First-principles data

| crystal | space group | system | functional | remark | result | observed |
|---|---|---|---|---|---|---|
| Ti3Ir | Immm | (010) surface, 8.8 Å film | r2SCAN+SOC | doubtful: it includes the strain energy of another functional's geometry | specific surface energy 2.21 J/m2 | - |
| tetragonal intermetallic MgIn$_{2}$Ga(1 1 0) surface | I-4m2 | film 6.6 angstroms in thickness | DFT (PBEsol) | - | specific surface energy 0.63 J/m2 | - |
| tetragonal intermetallic Sr$_{2}$MgAg$_{4}$Ga$_{3}$ | P-4m2 | neutral magnesium on the silver site (site 1 of 3), supercell size: 30 atoms | DFT (PBEsol) | - | D(E) averaged from about 0.4 eV below to about 0.4 eV above E$_{F}$ 0.511 states/eV per atom | - |
| cubic SiC$_{2}$N$_{4}$ | Pn-3m | - | DFT (PBEsol) | doubtful: two programs disagree under PBEsol | formation enthalpy -0.25 eV/atom | - |
| orthorhombic intermetallic YNiAl$_{3}$(0 0 1) surface | Pnma | film 15.8 angstroms in thickness | r2SCAN meta-GGA | - | specific surface energy 1.80 J/m2 | - |
| CdZn7S6Te2 | P3m1 | neutral S vacancy (site 3 of 6), 48-atom cell, from the pure elements | HSE06 hybrid DFT | - | energy of formation 3.76 eV | - |
| orthorhombic beryllium mercury telluride BeHg$_{2}$Te$_{3}$(1 0 0) surface | Cmc2$_{1}$ | film 19.6 angstroms in thickness | HSE06 hybrid DFT | - | E$_{vac}$ − E$_{VBM}$ 5.37 eV | - |
| HgZn2O3 | Fdd2 | Cd substituting for Zn (site 1 of 3), 1 in 8 | DFT-LDA | doubtful: it includes the strain energy of another functional's geometry | substitution energy 0.93 eV | - |
| hexagonal molybdenum ditelluride | P-6m2 | nanosheet, 4-layer | OFR2 | - | E$_{vac}$ − E$_{VBM}$ 4.85 eV | MoTe2 (P63/mmc): ionisation energy 4.9 eV ((0001) face, photoemission) |
| tetragonal copper(I) tetraiodomercurate(II) | P-42m | gallium substitutional on mercury, 1 in every 4 substituted | r2SCAN+D4 | - | total magnetic moment per cell 0.926 μB; maximum atom-resolved spin moment 0.222 μB | - |
| monoclinic Bi$_{5}$SbTe$_{2}$S$_{7}$ | Cm | - | r2SCAN+D3(BJ) | - | electron band mass 0.19 m_e | - |
| triclinic Pb$_{3}$Sn$_{3}$S$_{4}$Se$_{2}$ | P-1 | - | HSE06 hybrid DFT | doubtful: the cell's symmetry or starting geometry may have kept it from a lower structure | calculated widest DOS gap near the Fermi level E$_{F}$ 0.242 eV; calculated electronic gap between occupied and empty levels 0.242 eV | - |
| orthorhombic intermetallic Mg$_{2}$RhIn$_{3}$ | Pmma | neutral missing indium atom (8-fold site), supercell size: 24 atoms | v2-sregTM | - | D(E) averaged from about 0.4 eV below to about 0.4 eV above E$_{F}$ 0.427 states/eV per atom | - |
| tetragonal intermetallic MoCo$_{3}$ | I4/mmm | neutral missing molybdenum atom, supercell size: 32 atoms, chemical potential limit: Mo-rich | r2SCAN meta-GGA | - | energy of formation 1.94 eV | - |
| TaCo3 | I4/mmm | - | r2SCAN meta-GGA | - | mean atomic volume 12.1 Å^3/atom | TaCo3 (Pm-3m): volume 12.36 Å³/atom (diffraction) |
| TiV2 | - | (10-10) film, about 13 Å thick | SOGGA | - | calculated bandgap 0.00 eV | - |
| monoclinic intermetallic Fe$_{3}$Al$_{4}$ | C2/m | - | PBEsol+DMFT | - | largest lasting magnetic moment of any d shell in the paramagnetic regime 1.462 μB; maximum instantaneous local moment of a d shell 2.102 μB | - |
| monoclinic Ga$_{8}$PAs$_{7}$ | P2 | indium substitutional on gallium (site 3 of 4), 1 in every 16 substituted | HISS | - | calculated widest DOS gap near the Fermi level E$_{F}$ 1.795 eV; calculated electronic gap between occupied and empty levels 1.795 eV | - |
| Mg2ZrTi | P4mm | (110) surface, 8.4 Å film | WC | doubtful: it includes the strain energy of another functional's geometry | specific surface energy 1.37 J/m2 | - |
| cubic intermetallic TiFeNiAl | F-43m | - | DFT-LDA | - | D(E) averaged from about 0.4 eV below to about 0.4 eV above E$_{F}$ 0.772 states/eV per atom; maximum atom-resolved spin moment 0.000 μB | - |
| tetragonal lutetium copper silicide LuCu$_{2}$Si$_{2}$(1 0 0) surface | I4/mmm | film 5.8 angstroms in thickness | HSEsol+SOC | - | calculated bandgap 0.00 eV | bulk LuCu2Si2 (I4/mmm): band gap 0 eV (a metal, no gap) |
| tetragonal calcium zinc nitride Ca$_{2}$ZnN$_{2}$(1 0 0) surface | I4/mmm | film 7.1 angstroms in thickness | vdW-DF-cx | - | workfunction 2.78 eV | - |
| monoclinic cerium yttrium rhodium phosphide CeY$_{3}$Rh$_{4}$P$_{4}$ | C2 | - | SOGGA | doubtful: it includes the strain energy of another functional's geometry | energy of mixing ΔE$_{mix}$ (reference states: YRhP and CeRhP, both in space group I41md) 0.167 meV/atom | - |
| Nb2Te3 | C2/m | (010) surface, 3.6 Å film | DFT (PBEsol) | - | specific surface energy 0.83 J/m2 | - |